trigonal Mg$_{2}$CdZnO$_{4}$ (magnesium cadmium zinc oxide) (space group P3m1) by hybrid DFT (HSE06) -> calculated minimum vertical band gap 2.443 eV
trigonal In$_{2}$PSb (space group P3m1), (11$\bar{2}$0) surface plane, 4.4 Å thick by DFT (PBE) -> calculated minimum vertical band gap 1.639 eV
cubic C (carbon) (space group Fd$\bar{3}$m), (111) surface plane, H-capped slab of thickness 10.3 Å by hybrid DFT (HSE06) -> calculated minimum vertical band gap 3.384 eV; vs observed: bulk C (Fd-3m): smallest direct gap = 7.3 eV (ultraviolet reflectance with Kramers-Kronig analysis)
orthorhombic tridymite (silicon dioxide) (space group C222$_{1}$), (110) surface plane, 13.1 Å thick by DFT (LDA) -> calculated minimum vertical band gap 1.475 eV; vs observed: bulk SiO2 (P42/mnm): optical gap = 8.75 eV (single crystal, 290 K, optical absorption threshold)
monoclinic SnGeSb$_{2}$Te$_{5}$ (space group Cm), (010) surface plane, 6.2 Å thick by DFT (r2SCAN) -> calculated minimum vertical band gap 1.022 eV
PbCdSeTe (space group R3m), (11-20) surface, 8.7 Å film by DFT (LDA) -> calculated minimum vertical band gap 1.782 eV
monoclinic Mg$_{2}$CdHgTe$_{4}$ (magnesium cadmium mercury telluride) (space group Cm), (010) surface plane, 11.7 Å thick by DFT (PBE) -> calculated minimum vertical band gap 1.452 eV
rh-indium sesquioxide, (0001) surface plane, 9.7 Å thick by HSE06@PBE -> calculated minimum vertical band gap 2.798 eV; vs observed: bulk In2O3 (bixbyite, Ia-3): band gap = 2.9 eV
rhombohedral GaS (gallium monosulfide) (space group R3m), 2D sheet, number of layers: 4 by DFT (LDA) -> calculated minimum vertical band gap 1.655 eV; vs observed: bulk GaS (phase not stated): smallest direct gap = 3.05 eV (single crystal, 77 K)
tetragonal ZnO (zinc(II) oxide) (space group P4$_{2}$/mnm), (100) surface plane, 5.6 Å thick by PBE0@PBE -> calculated minimum vertical band gap 4.050 eV; vs observed: bulk ZnO (hexagonal, P63mc): band gap = 3.3 eV
(11-20) KLuF4 surface (space group R-3m), 5.8 Å film by DFT (PBEsol) (remark: doubtful) -> calculated minimum vertical band gap 5.712 eV
MgZnHF3 (space group Cmcm) by DFT (PBE) -> calculated minimum vertical band gap 5.604 eV
CdO (cadmium(II) oxide), (10$\bar{1}$0)-oriented slab, ca. 12 Å thick by DFT (r2SCAN) -> calculated minimum vertical band gap 0.435 eV
monoclinic Ga$_{2}$TeSe (space group Cm), 2D sheet, 1 monolayer by PBE0@PBE -> calculated minimum vertical band gap 2.929 eV; vs observed: GaTe0.5Se0.5 (alloy, monoclinic, C2/m): band gap = 1.8 eV (nanostructure, photoluminescence)
TaNbO5 (space group P21/m), (010) surface, 9.6 Å film by HSE06@PBE -> calculated minimum vertical band gap 4.159 eV
orthorhombic GeSiO$_{4}$ (space group Cmmm) by HSE06@PBE -> calculated minimum vertical band gap 5.065 eV
rhombohedral In$_{5}$P$_{3}$AsSb (space group R3m), (11$\bar{2}$0) surface plane, 6.5 Å thick by DFT (PBE) -> calculated minimum vertical band gap 0.697 eV
monoclinic SnGe$_{4}$Te$_{5}$ (space group Cm), (010) surface plane, 8.4 Å thick by HSEsol -> calculated minimum vertical band gap 1.059 eV
tetragonal AgCuIn$_{2}$S$_{4}$ (silver copper indium sulfide) (space group I$\bar{4}$), (100) surface plane, 5.6 Å thick by PBE+D3(BJ) -> calculated minimum vertical band gap 0.921 eV
baddeleyite-type NbNO (space group P21/c) by HSE06@PBE -> calculated minimum vertical band gap 3.163 eV; vs observed: NbNO (P21/c): optical gap = 2.1 eV (at an unstated temperature, on a film)
trigonal CaBe$_{2}$As$_{2}$ (calcium beryllium arsenide) (space group P$\bar{3}$m1), (11$\bar{2}$0) surface plane, 9.5 Å thick by hybrid DFT (HSE06) -> calculated minimum vertical band gap 2.078 eV
orthorhombic lead difluoride by HSE06@PBE -> calculated minimum vertical band gap 5.770 eV; vs observed: PbF2 (cubic, Fm-3m): band gap = 5.0 eV
rhombohedral Sc$_{2}$Te$_{3}$ (scandium sesquitelluride) (space group R$\bar{3}$m) by PBE+D2 -> calculated minimum vertical band gap 0.950 eV
CdTe (cadmium(II) telluride), (110)-oriented slab, thickness ≈ 12 Å, Se substituted for the outermost Te by HSE06@PBE -> calculated minimum vertical band gap 1.574 eV